{"compound": "Mg4TeSeS2", "space_group": "Cm", "method": "SevenNet-l3i5 (machine-learned potential)", "remark": "without LO-TO splitting", "ω_max(Γ) [cm-1]": 321}
{"compound": "WCrO4", "space_group": "Cmmm", "method": "RPBE", "remark": "doubtful", "mean density of states in a window of roughly ±0.4 eV centred on EF [states/eV per atom]": 0.182}
{"compound": "B2 LaIn", "method": "SevenNet-0 (machine-learned potential)", "atomic volume [Å³ per atom]": 31}
{"compound": "MgAl", "space_group": "P-6m2", "method": "MEAM (force field)", "G_VRH [GPa]": 23.14, "aggregate Young's modulus Y (VRH) [GPa]": 60.17, "energy per atom referenced to the CuPt-type structure [meV atom⁻¹]": 13.85, "VRH Poisson's ratio": 0.300, "longitudinal wave velocity of the polycrystalline aggregate [km s⁻¹]": 6.150, "transverse acoustic velocity vT in polycrystalline form [km s⁻¹]": 3.287}
{"compound": "CaCd2P2", "space_group": "P-3m1", "system": "at 6 GPa", "method": "GW (G₀W₀@PBE)", "theoretical min. direct gap [eV]": 1.716, "measured": "CaCd2P2 (P-3m1) at ambient pressure: band gap 1.58 eV (powder, photoluminescence)"}
{"compound": "GeSiO4", "space_group": "Cmmm", "system": "+1.2% uniaxial strain along [100]", "method": "PBEsol", "atomic volume [Å³ per atom]": 9}
{"compound": "Al4TeSe2S", "space_group": "P3", "method": "PET-OMat-S+D3(BJ) (machine-learned potential)", "atomic volume [Å³ per atom]": 25}
{"compound": "ordered TiSi0.75Ge0.25", "space_group": "P2/m", "method": "PET-OMat-S (machine-learned potential)", "lowest zone-center optical phonon frequency (negative if imaginary) [cm-1]": 81.16}
{"compound": "HgIn", "space_group": "R-3m", "method": "LDA (VWN)", "mean density of states in a window of roughly ±0.2 eV centred on EF [states/eV per atom]": 0.427, "mean Fermi speed [10⁵ m/s]": 12.28}
{"compound": "digallium trisulfide (Ga2S3)", "space_group": "R-3c", "system": "+2.4% biaxial strain in the (0001) plane", "method": "PBE", "a-axis length [Å]": 6.357, "cell length c [Å]": 16.57, "crystallographic density Dx [g/cc]": 4.049, "mean NN distance [Å]": 2.451, "minimum distance from Ga to its nearest neighbors [Å]": 2.451, "distance from Ga to its farthest first-shell neighbor [Å]": 2.587, "measured": "unstrained Ga2S3 (Cc): density 3.6 g/cm³"}
{"compound": "TiPt2S2Se4", "system": "2D slab", "method": "SCAN", "reciprocal of the direction-averaged inverse hole effective mass [m_0]": 0.351}
{"compound": "δ′-LiAl3", "space_group": "Pm-3m", "system": "+6.75% shear strain between [001] and [110]", "method": "PBEsol", "theoretical electronic band gap [eV]": 0.0}
{"compound": "potassium hexachlorohafnate(IV) (K2HfCl6)", "space_group": "Fm-3m", "method": "PBEsol", "VRH Poisson's ratio": 0.284, "longitudinal wave velocity of the polycrystalline aggregate [km s⁻¹]": 2.975, "transverse acoustic velocity vT in polycrystalline form [km s⁻¹]": 1.633, "θD from elastic constants [K]": 181.2}
{"compound": "TiTa2Nb2N5", "space_group": "R3m", "system": "at 4 GPa", "method": "PBE", "mean density of states in a window of roughly ±0.2 eV centred on EF [states/eV per atom]": 0.451}
{"compound": "TlAlH4", "space_group": "I4/mcm", "method": "WC", "remark": "doubtful: it includes the strain energy of another functional's geometry", "ΔHf [eV atom⁻¹]": 0.1}
{"compound": "Pt3As2Se2", "space_group": "I213", "method": "MACE-MPA-0 (machine-learned potential)", "ΔHf [eV atom⁻¹]": -0.2}